formula & symmetry & case & functional & remark & result & experiment \\
\hline
Sc2IrAgAl4 & Amm2 & - & r²SCAN & - & DOS near E$_{F}$ (about ±0.2 eV) 0.403 states/eV per atom & - \\
tetragonal Ti$_{8}$MgPdZn$_{2}$ & I4/mmm & - & GGA-PBEsol & without LO-TO splitting & maximum zone-center phonon frequency (no LO-TO splitting) 328 cm-1 & - \\
tetragonal Na$_{4}$SrTe$_{2}$F$_{2}$ & P4/mmm & under an applied pressure of 2 GPa & HSE06@PBE & - & computed direct gap E$_{g}$,dir 1.171 eV & - \\
X2-Y$_{2}$SiO$_{5}$ & - & under biaxial strain of +1% in the (001) plane & HSE & - & computed VBM–CBM gap 6.44 eV & unstrained Y2SiO5 (C2/c): optical gap 6.69 eV (8 K) \\
triclinic C$_{7}$H$_{5}$NO$_{5}$ & P$\bar{1}$ & +1.5% (001) biaxial strain, out-of-plane dimension fixed & N12 & - & m$_{e}$* 4.24 m0 & - \\
B2 HfRu & Pm-3m & +3% uniaxial strain along [111] & r²SCAN & - & a-axis lattice constant 3.238 Å; ρ 13.69 g/cc; mean NN distance 2.779 Å; shortest Hf–X distance (X in the first shell) 2.779 Å; maximum first-shell bond length around hafnium 2.877 Å; average transverse strain -0.929 % & unstrained HfRu (Pm-3m): a = 3.233 Å (diffraction) \\
In4SSeTe4 & Cm & keeping the Sb4SSeTe4 lattice & LDA & - & DOS near E$_{F}$ (about ±0.2 eV) 0.177 states/eV per atom & - \\
Y2CuAgSe4 & C2/m & C2/m order with 100% unlike pairs & HSE & - & energy difference ΔE with respect to the Pm ordered configuration 3.193 meV atom⁻¹ & - \\
TiNbV2N4 & P4/mmm & - & r²SCAN & doubtful: a missing or small moment may come from starting with too little spin, or none & atomic volume 9.5 Å³/atom & - \\
hexagonal W$_{4}$MoN$_{5}$ & P$\bar{6}$m2 & under biaxial strain of -0.5% in the (11$\bar{2}$0) plane & PET-OMat-S (machine-learned potential) & - & atomic volume 10.3 Å³/atom & - \\
orthorhombic Hf$_{2}$WTiO$_{8}$ & C222 & - & HSE & - & magnetization M 0.17 μB/atom & - \\
monoclinic Nb$_{3}$Mo$_{7}$ & C2/m & - & r²SCAN & - & computed VBM–CBM gap 0.00 eV & - \\
rhombohedral Ge$_{3}$Si$_{3}$N$_{8}$ & R3 & constrained to the Zr$_{3}$Si$_{3}$N$_{8}$ lattice & GGA-PBEsol & doubtful & direction-averaged hole mass m$_{h}$ (harmonic mean) 1.313 m0 & - \\
tetragonal Cd$_{4}$Sb$_{2}$Se & I4/mmm & - & GGA-PBEsol & - & DOS near E$_{F}$ (about ±0.2 eV) 0.480 states/eV per atom & - \\
ReCl6 & P-31m & +1% biaxial strain in the (0001) plane & LDA & - & DOS near E$_{F}$ (about ±0.2 eV) 0.801 states/eV per atom; max. atomic spin moment m$_{s}$ 0.000 μ_B & - \\
cubic Co$_{2}$GaGe & Fm$\bar{3}$m & - & r²SCAN & - & elastic constant C$_{12}$ 136.5 GPa; elastic constant C$_{44}$ 50.04 GPa; max. atomic spin moment m$_{s}$ 0.793 μ_B; ν (Hill average) 0.360; longitudinal acoustic velocity (polycrystalline average) 5.261 km s⁻¹; v$_{t}$ (polycrystal) 2.461 km s⁻¹ & - \\
Ti2WPt3 & P3m1 & at 9 GPa & r²SCAN & - & magnetization M 0.26 μB/atom & - \\
monoclinic NaHgS & C2/m & - & GGA-PBEsol & without LO-TO splitting & maximum zone-center phonon frequency (no LO-TO splitting) 333 cm-1 & - \\
C14H16Cl2N2O6 & P-1 & - & LDA & doubtful & direction-averaged hole mass m$_{h}$ (harmonic mean) 5.521 m0 & - \\
tetragonal Cd$_{2}$SnGeAs$_{4}$ & I$\bar{4}$2m & strained +3% in shear between [110] and [001] & LDA & - & DOS near E$_{F}$ (about ±0.2 eV) 0.122 states/eV per atom & - \\
monoclinic Pb$_{2}$SnZnS$_{4}$ & Pm & under an applied pressure of 8 GPa & MS0 & - & direction-averaged hole mass m$_{h}$ (harmonic mean) 0.385 m0 & - \\
rhombohedral Au$_{6}$Cd & R$\bar{3}$ & - & PET-MAD-S 1.6 (machine-learned potential) & without LO-TO splitting & maximum zone-center phonon frequency (no LO-TO splitting) 129 cm-1 & - \\
tetragonal Ag$_{2}$BrI & P4/mmm & - & LDA & - & elastic constant C$_{44}$ 9.78 GPa; ν (Hill average) 0.383; longitudinal acoustic velocity (polycrystalline average) 3.286 km s⁻¹; v$_{t}$ (polycrystal) 1.429 km s⁻¹; Θ$_{D}$ (elastic) 166.9 K & - \\
C12H4I4O2S4 & P-1 & +0.5% biaxial strain in the (100) plane & optPBE-vdW & - & computed VBM–CBM gap 0.00 eV & - \\